SrAsH (R3m) was studied in rMGGAC, where its effective mass of electrons equals 0.39 m_0. Within r²SCAN, VTiTaN$_3$ (P3) is found to have an E$_f$ of -1.35 eV atom⁻¹. yttrium dialuminide (P6/mmm) ((0001)-plane biaxial strain: -1%) was studied in HSE06, where its calculated electronic band gap equals 0.00 eV. In the lab, unstrained YAl2 (Fd-3m) shows a band gap of 0 eV (a metal, no gap). Within PET-OMAD-S (machine-learned potential), In3B2P2Sb3 (R3m) is found to have a bulk modulus of 55 GPa. Li7TaO6 (R3) (-1.2% biaxial strain in the (0001) plane) was studied in r2SCAN+rVV10+SOC, where its atomic volume equals 8.9 Å3/atom. GaV$_4$C$_2$As (P-6m2) was studied in optB88-vdW, where its E$_f$ equals -0.56 eV atom⁻¹. SrTiPt (P4/nmm) was studied in PBEsol (remark: doubtful: two programs disagree under PBEsol), where its product of resistivity and electron mean free path along the c direction equals 101.3 10⁻¹⁶ Ω m². AlP (P42/mnm) (+3% biaxial strain in the (100) plane) was studied in r²SCAN, where its calculated min. direct gap equals 1.725 eV. In the lab, unstrained AlP (phase not stated) shows a smallest direct gap of 3.62 eV (77 K). ordered Ta$_{0.2}$Nb$_{0.8}$ (I4/mmm) (in the unit cell of TaMo$_4$) was studied in r2SCAN+SOC, where its average DOS within approximately ±0.2 eV of the Fermi level equals 1.258 states/eV per atom. Al5N2P3 (Imm2) was studied in PET-OMat-S (machine-learned potential), where its Debye temperature from elastic constants equals 608.7 K. Al$_6$N$_5$P (P31m) was studied in PBEsol, where its G$_{Hill}$ equals 96.31 GPa, its modulus of elasticity (Hill average) equals 243.5 GPa, its stiffness matrix element C11 equals 312.4 GPa, its stiffness matrix element C12 equals 119.5 GPa and its stiffness matrix element C13 equals 91.99 GPa. Mg$_4$PbTe$_3$Se$_2$ (C2/m) was studied in r²SCAN, where its atomic volume equals 25.7 Å3/atom. gamma-gallium monoselenide was studied in HSE06+D3(BJ), where its calculated min. direct gap equals 1.855 eV. Experiment gives it a band gap of 2.1 eV (Photoluminescence). ScCdSe$_2$ (P4/mmm) was studied in MS1, where its atomic volume equals 22.5 Å3/atom. cubic CaZrO3 (Pm-3m) was studied in LDA, where its atomic volume equals 13.4 Å3/atom. Experiment gives it a volume of 12.99 Å³/atom (diffraction). ZrNb$_2$C$_3$ (Immm) was studied in r²SCAN, where its room-temperature resistivity equals 25.3 uOhm cm.